- (10-10)-oriented PbZnSSe surface in P6_3mc, hexagonal, t_film = 10.2 Å: SCAN conduction band minimum below the vacuum level 4.13 eV
- ordered Hf3Sn0.5Si0.5O8 in C2/m, monoclinic: DFT (PBE) highest Gamma-point phonon wavenumber of the calculated cell 801.5 cm^-1, alloy formation enthalpy from the C2/m parent compounds Hf3SiO8 and Hf3SnO8 20.64 meV/atom, hole effective mass m_h* harmonically averaged over directions 2.461 m0
- SrCaHfGeO6 in F-43m, cubic: DFT (PBE) (remark: doubtful: the cell and its end members may not have kept one structure) alloy formation enthalpy from the Fm-3m parent compounds Sr2HfGeO6 and Ca2HfGeO6 2.428 meV/atom
- sanmartinite (ZnWO4), (010) slab, t_film = 5.8 Å: HSE06@PBE conduction band minimum below the vacuum level 3.47 eV
- skippenite (Bi2Se2Te), 2D form, layer number N = 1: HSE06@PBE calculated minimum direct energy gap 1.901 eV; vs measured: bulk Bi2Se2Te (alloy, R-3m): band gap 0.25 eV (ARPES at 10-80 K)
- FeCoTe2 in P-4m2, tetragonal: rev-vdW-DF2 (remark: without LO-TO splitting) ω_max(Γ) 290 cm^-1
- InGaAlAs3 in Pmm2, orthorhombic, neutral V(In) defect (site 1 of 2), 24 atoms per supercell, pure elements as reference: revPBE (remark: doubtful: it includes the strain energy of another functional's geometry) formation energy 2.19 eV
- KSbF6 in P4_2/mcm, tetragonal: DFT (PBEsol) crystallographic density D_x 3.392 g/cc, avg. NN distance r_NN 1.987 Å, cell length a 5.233 Å, Sb–neighbour distance averaged over the 6 closest atoms 1.898 Å; vs measured: a = 5.16, c = 10.07 Å (single crystal, single-crystal X-ray diffraction); KSbF6 (cubic, Ia-3): density 3.457 g/cm³
- HgZnSTe in R3m, Al substituting for Hg, 1 in 7: r2SCAN meta-GGA (remark: doubtful) calculated E_LUMO − E_HOMO 0.000 eV
- orthorhombic PbO: r²SCAN+rVV10 volume per atom 19.2 A^3/atom; vs measured: volume 19.30 Å³/atom (diffraction)
- La3YAl4O12 in Im-3m, cubic: DFT (PBE) mean electronic dielectric constant ε_∞ 4.757
- ordered Ge1.5Si1.5N4 in C2, monoclinic, neutral V(N) defect (site 3 of 4), 28-atom simulation cell: r2SCAN meta-GGA total magnetic moment per cell 1 μB, largest local spin magnetic moment μ_spin 0.219 μB
- LaRh2B2C in I4/mmm, tetragonal: DFT (PBEsol) mean density of states in a window of roughly ±0.2 eV centred on E_F 0.367 states/eV per atom
- Au3Ag in R-3m: DFT (PBE) (remark: doubtful) mean density of states in a window of roughly ±0.4 eV centred on E_F 0.331 states/eV per atom
- BiSbTe3 in P2/m, monoclinic, 2D form, 2 layers thick: r²SCAN+D4 IP 5.05 eV
- ordered In0.5Al0.5N in I-42d, tetragonal, Sn(In) defect, 1 in every 8 substituted: r2SCAN meta-GGA cell length a 4.713 Å, c 9.222 Å, average of the 4 shortest interatomic distances from the doping site 2.126 Å, lattice volume change on a per-atom basis 0.666 %
- (001)-oriented NaIn surface in Fd-3m, cubic, t_film = 9.3 Å: DFT (PBE) avg. NN distance r_NN 3.230 Å, separation of the film's two opposite outermost atomic planes 8.306 Å, shortest interatomic contact 3.146 Å
- (100)-oriented Rb2CdCl4 surface in I4/mmm, tetragonal, t_film = 10.4 Å: DFT (PBE) (remark: doubtful: it includes the strain energy of another functional's geometry) surface energy per unit area 0.13 J m-2
- ordered Zr0.4Ti0.6N in R-3m, rhombohedral, neutral Zr(Ti) defect (site 1 of 2), 40-atom simulation cell: r2SCAN meta-GGA average outward movement of the atoms coordinating the defect site 0.061 Å, maximum host-atom displacement 0.065 Å
- LiPdAl2 in Fm-3m, Mn substituting for Li, 1 in 8: rSCAN mean density of states in a window of roughly ±0.4 eV centred on E_F 0.239 states/eV per atom
- (010)-oriented marcasite-type OsP2 surface in Pnnm, orthorhombic, t_film = 11.8 Å: LAK calculated E_gap 0.84 eV; vs measured: bulk OsP2 (Pnnm): band gap 1.13 eV (powder, 298 K, diffuse reflectance)
- ZnSiBi2 in I-42d, tetragonal: r²SCAN+SOC mean density of states in a window of roughly ±0.4 eV centred on E_F 0.086 states/eV per atom
- HfZr4O10 in I4/m, (101) surface, 8.5 Å film: DFT (PBE) (remark: doubtful: it includes the strain energy of another functional's geometry) surface energy per unit area 1.36 J m-2
- rock-salt SnSe in Fm-3m, Al substituting for Sn, 1 in 16: DFT (PBEsol) cell length a 5.919 Å, average of the 6 shortest interatomic distances from the doping site 2.739 Å, lattice volume change on a per-atom basis -1.383 %
- (11-20)-oriented B2NP surface in R3m, rhombohedral, t_film = 7.2 Å: HSE06 hybrid DFT conduction band minimum below the vacuum level 4.41 eV
- HfO2, (100) slab, thickness t ≈ 10 Å: HSE06@PBE calculated minimum direct energy gap 5.981 eV
- diamond cubic Sn: DFT (PBEsol) cell length a 6.537 Å; vs measured: a = 6.49 Å (grey, 293 K)
- NbOBrI in C2, sheet, 2 layers: PBE+D3(BJ) conduction band minimum below the vacuum level 4.49 eV
- ordered Sb2Se1.5S1.5 in Pmn2_1, orthorhombic: SevenNet-0+D3(BJ) (machine-learned potential) Voigt–Reuss–Hill shear modulus 12.48 GPa, Hill Young's modulus E_H 32.17 GPa, highest Gamma-point phonon wavenumber of the calculated cell 270.7 cm^-1, alloy formation enthalpy from the Pnma parent compounds Sb2Se3 and Sb2S3 11.46 meV/atom, Poisson's ratio ν_H in the Hill approximation 0.289
- (110)-oriented ordered Hf0.25Ti0.75N surface in P4/mmm, tetragonal, t_film = 4.3 Å: PET-OMAD-S (machine-learned potential) surface energy per unit area 1.36 J m-2
- Al2PCl in Pmn2_1, orthorhombic, 2D form, layer number N = 1: PBE+D3(BJ) conduction band minimum below the vacuum level 5.40 eV
- GeAlAsSe in P4/mmm, neutral As-on-Se antisite, 32-atom cell: DFT-LDA mean density of states in a window of roughly ±0.4 eV centred on E_F 0.253 states/eV per atom